Simulation summary

L21 Pd2TiIn
functional: optB86b-vdW
lattice constant a: 6.401 Å
lab value: a = 6.365 Å

AgTaO3 [R3c]
functional: vdW-DF2
lattice constant a: 5.689 Å
lattice constant c: 14.150 Å
lab value: a = 5.528, c = 13.716 Å (diffraction)